First-principles data

ordered AlP<sub>0.25</sub>As<sub>0.75</sub> [No. 160], external pressure of 4 GPa
functional: GW (G0W0@r²SCAN)
computed E<sub>gap</sub>: 2.04 eV

ordered MnAl<sub>0.5</sub>In<sub>1.5</sub> [No. 69]
functional: PET-OMat-S (machine-learned potential)
remark: doubtful: the cell and its end members may not have kept one structure
mixing enthalpy with respect to P4/mmm MnAl<sub>2</sub> and P4/mmm MnIn<sub>2</sub>: 62.84 meV atom⁻¹

Ga<sub>3</sub>AlP<sub>3</sub>N [No. 25]
functional: BEEF-vdW
enthalpy of formation: -0.43 eV atom⁻¹

Ag<sub>2</sub>CdGeSe<sub>2</sub>Te<sub>2</sub> [No. 42]
functional: r²SCAN+rVV10
remark: doubtful: it includes the strain energy of another functional's geometry
enthalpy of formation: -0.24 eV atom⁻¹

In<sub>2</sub>Ga<sub>2</sub>P<sub>3</sub>As [No. 160]
functional: LDA
enthalpy of formation: -0.26 eV atom⁻¹

Li<sub>2</sub>Se [No. 43]
functional: r2SCAN
mass density: 2.931 g/cm³
average distance from each atom to its closest neighbor: 2.503 Å
a: 7.520 Å
b: 13.82 Å
c: 4.049 Å
mean distance between the lithium site and the 8 closest atoms: 2.721 Å
measured: Li2Se (Fm-3m): density 2.91 g/cm³

V<sub>2</sub>WGe<sub>2</sub>Si<sub>4</sub> [No. 21]
functional: LDA
density of states N(E) averaged over approximately E<sub>F</sub> ± 0.2 eV: 0.448 states/eV per atom

AcSBr [No. 129], +2.4% [001] uniaxial strain
functional: r2SCAN
remark: without LO-TO splitting
top zone-centre optical mode: 251 cm^-1

Au<sub>2</sub>AgSn [No. 123]
functional: r²SCAN+rVV10
cell volume per atom: 19.1 Å³/atom

SiP [No. 160]
functional: r²SCAN+rVV10
cell volume per atom: 20.5 Å³/atom
measured: SiP (Cmc21): volume 20.64 Å³/atom (293 K, diffraction)

Rb<sub>2</sub>KTlI<sub>4</sub> [No. 10], -1.2% [100] uniaxial strain
functional: DD-r²SCANH
computed E<sub>gap</sub>: 5.56 eV

τ-MnAl [No. 123], -0.5% [100] uniaxial strain
functional: BEEF-vdW
density of states N(E) averaged over approximately E<sub>F</sub> ± 0.2 eV: 0.545 states/eV per atom
mean Fermi speed: 4.655 10⁵ m/s
spin polarization around the Fermi energy: -40.07 %
maximum site-projected spin moment: 2.388 μB
total energy per atom referenced to zero strain: 0.166 meV atom⁻¹
uniaxial stress σ (positive in tension): -1.054 GPa
measured: unstrained MnAl (τ, P4/mmm): ordered moment 1.94 μB (for Mn)

Mg2LuAs2 [P-3m1, trigonal]
functional: SOGGA
cell volume per atom: 21.1 Å³/atom

InGa<sub>3</sub>P<sub>2</sub>As<sub>2</sub> [No. 156]
functional: r²SCAN+D4
computed E<sub>gap</sub>: 1.00 eV

B19 MoRh [No. 51]
functional: PBEsol
computed E<sub>gap</sub>: 0.00 eV
measured: MoRh (phase not stated): band gap 0 eV (a metal, no gap)

BaSr2CaS4 [P2/m]
functional: PBEsol
transverse sound velocity v<sub>t</sub> of the polycrystalline aggregate: 2.964 km/s
Debye temperature from elastic constants: 326.7 K

Tl<sub>2</sub>H<sub>2</sub>I<sub>3</sub>Br [No. 42]
functional: PET-OMat-S (machine-learned potential)
cell volume per atom: 34.5 Å³/atom

Hg3BiClI2 [Pm]
functional: r2SCAN
enthalpy of formation: -0.38 eV atom⁻¹

Au<sub>10</sub>InSn [No. 12]
functional: HSE06
cell volume per atom: 18.3 Å³/atom

wurtzite ZnS
functional: r2SCAN
κ<sub>l</sub>,avg (300 K): 37.03 W/(m K)
lattice thermal conductivity perpendicular to the c axis at 300 K: 37.39 W/(m K)
κ<sub>ph</sub> ∥ c at 300 K: 36.33 W/(m K)
mean phonon thermal conductivity κ<sub>ph</sub> at 300 K, excluding phonon-isotope scattering: 41.00 W/(m K)
measured: ZnS (phase not stated): thermal conductivity 0.27 W/(cm K) (300 K, pulse method), thermal conductivity 27 W/(m K) (grade ZnS(m)); ZnS (wurtzite, P63mc): thermal conductivity 27 W/(m K) (in the basal plane)

Hg<sub>2</sub>Zn [No. 164]
functional: r2SCAN
remark: doubtful: it relaxed to a cell whose proportions differ from the given one's by over 8%
cell volume per atom: 22.0 Å³/atom

Mg<sub>2</sub>V<sub>2</sub>O<sub>7</sub> [No. 12]
functional: PBEsol
total (electronic + ionic) dielectric constant: 47.0
measured: Mg2V2O7 (P-1): static permittivity 10.5 (polycrystal, microwave dielectric measurement)

WRu4Al3 [I4/mmm], -1.5% uniaxial strain along [100]
functional: MACE-MPA-0 (machine-learned potential)
lowest optical phonon frequency at Γ (imaginary shown as negative): 116.2 cm^-1

HfVW2 [F-43m]
functional: PET-OMAD-S (machine-learned potential)
cell volume per atom: 16.0 Å³/atom